Computed values

Crystal & Space group & Case & Theory & Result & measured \\
\hline
ordered Mg0.5Zn0.5S0.75Te0.25 & R3m, #160 & +0.75% biaxial strain in the (0001) plane & r²SCAN & calculated smallest valence-to-conduction band gap at the same k-point 0.845 eV & - \\
4H-SiC & - & -3.6% biaxial strain in the (0001) plane, other dimensions held & DD-RSH-CAM & calculated smallest valence-to-conduction band gap at the same k-point 4.538 eV & unstrained SiC (cubic, F-43m): smallest direct gap = 6.0 eV (300 K) \\
ZnTl2Se4 & I-42m & - & LC-ωPBE & calculated smallest valence-to-conduction band gap at the same k-point 4.874 eV & - \\
ordered LiSr0.5Ca0.5Sb & P-3m1, #164 & - & TASK & calculated smallest valence-to-conduction band gap at the same k-point 2.082 eV & - \\
RhNaRb2I4Br2 & C2/m, #12 & at 2 GPa & HISS & calculated smallest valence-to-conduction band gap at the same k-point 2.607 eV & - \\
ZnHg2SnS4 & I-42m, #121 & - & mBEEF & calculated smallest valence-to-conduction band gap at the same k-point 1.681 eV & - \\
ordered Sr0.5Ca0.5GeSe2 & P2/m, #10 & +1.2% biaxial strain in the (001) plane & HSE06 & calculated smallest valence-to-conduction band gap at the same k-point 1.932 eV & - \\
alpha-cristobalite SiO2 & P41212 & +2% biaxial strain in the (100) plane & HSE06 & calculated smallest valence-to-conduction band gap at the same k-point 7.330 eV & unstrained SiO2 (P42/mnm): optical gap = 8.75 eV (single crystal, 290 K, optical absorption threshold) \\
orthorhombic perovskite GaLaO3 & - & +1.5% shear strain between [001] and [010] & r²SCAN & calculated smallest valence-to-conduction band gap at the same k-point 4.504 eV & unstrained GaLaO3 (Pnma): band gap = 4.4 eV \\
ScGaAg2S4 & I-4, #82 & - & r²SCAN & calculated smallest valence-to-conduction band gap at the same k-point 2.366 eV & - \\
BiBaPO6 & P312, #149 & - & HSE06 & calculated smallest valence-to-conduction band gap at the same k-point 3.029 eV & - \\
Zn3BeSe4 & Pm, #6 & +2.4% biaxial strain in the (010) plane, other dimensions held & r2SCAN0 & calculated smallest valence-to-conduction band gap at the same k-point 3.601 eV & - \\
CaCdAsH & P63mc & +1.5% uniaxial strain along [11-20], other dimensions held & PBEsol & calculated smallest valence-to-conduction band gap at the same k-point 1.096 eV & - \\
CaZn4Se5 & I-4m2 & - & HSE06 & calculated smallest valence-to-conduction band gap at the same k-point 2.446 eV & - \\
HfSe2 & R-3m, #166 & at 1 GPa & HSE06+D3 & calculated smallest valence-to-conduction band gap at the same k-point 2.174 eV & HfSe2 (1T, P-3m1) at ambient pressure: smallest direct gap = 2.02 eV (reflectivity) \\
ordered Cd0.25Zn0.75Se & R3m, #160 & +2.4% biaxial strain in the (11-20) plane & HSE06 & calculated smallest valence-to-conduction band gap at the same k-point 1.590 eV; energy relative to the unstrained structure 9.362 meV/atom; ⟨σ∥⟩ (tension positive) 2.504 GPa & Cd0.25Zn0.75Se (alloy, F-43m): band gap = 2.46 eV (film, 15 K, photoluminescence) \\
ordered HgBeS0.5Se1.5 & P3m1, #156 & on the lattice of Cd2Be2SSe3 & evGW@r2SCAN & calculated smallest valence-to-conduction band gap at the same k-point 1.001 eV & - \\
SnMgPAs & I212121, #24 & - & TASK & calculated smallest valence-to-conduction band gap at the same k-point 2.079 eV & - \\
LuFCl2 & C2/c & at 12 GPa & r²SCAN & calculated smallest valence-to-conduction band gap at the same k-point 5.408 eV & - \\
HfSSe & P3m1, #156 & -4.5% biaxial strain in the (0001) plane & HSE06+D3(BJ) & calculated smallest valence-to-conduction band gap at the same k-point 1.897 eV & - \\
Ga2PSb & Pmc21 & on the lattice of Al2PSb & r2SCAN0 & calculated smallest valence-to-conduction band gap at the same k-point 1.680 eV & - \\
GaLiS2 & I-42d, #122 & - & HSEsol & calculated smallest valence-to-conduction band gap at the same k-point 4.262 eV; harmonic mean of the directional hole effective masses 0.574 m_0 & GaLiS2 (Pna21): band gap = 3.93 eV (300 K, optical absorption) \\
VScO4 & P2/c, #13 & at 3 GPa & r²SCAN & calculated smallest valence-to-conduction band gap at the same k-point 2.392 eV & VScO4 (I41/amd) at ambient pressure: optical gap = 3.49 eV (77 K, lowest band of the luminescence excitation spectrum) \\
AlH3 & Immm, #71 & - & optB88-vdW & calculated smallest valence-to-conduction band gap at the same k-point 2.182 eV & AlH3 (R-3c): optical gap = 3.72 eV (powder, UV-vis diffuse reflectance absorption edge) \\
monoclinic Ga2S3 & - & -1.5% uniaxial strain along [010] & M11 & calculated smallest valence-to-conduction band gap at the same k-point 7.835 eV & unstrained Ga2S3 (Cc): band gap = 2.8 eV \\
ordered AlSeCl0.5Br0.5 & Cm, #8 & on the lattice of Al2Te2ClBr & HISS+SOC & calculated smallest valence-to-conduction band gap at the same k-point 4.297 eV & - \\
ordered CdS0.25Se0.75 & Pmn21, #31 & at 3 GPa & PBEsol & calculated smallest valence-to-conduction band gap at the same k-point 0.764 eV & - \\
LiRb2TeH & P4/mmm, #123 & - & HSE12s & calculated smallest valence-to-conduction band gap at the same k-point 2.210 eV & - \\
ordered Mg0.5Zn0.5I & P63/mmc, #194 & on the lattice of MgHgI2 & DD-r2SCANH & calculated smallest valence-to-conduction band gap at the same k-point 3.858 eV & - \\
AlGa2NAs2 & Imm2 & - & M08-SO & calculated smallest valence-to-conduction band gap at the same k-point 2.537 eV & - \\
ordered YOBr0.5I0.5 & P4mm, #99 & +2.25% shear strain between [110] and [001] & N12-SX & calculated smallest valence-to-conduction band gap at the same k-point 4.855 eV & - \\
TeO3 & R-3c, #167 & - & HSE06 & calculated smallest valence-to-conduction band gap at the same k-point 2.948 eV & - \\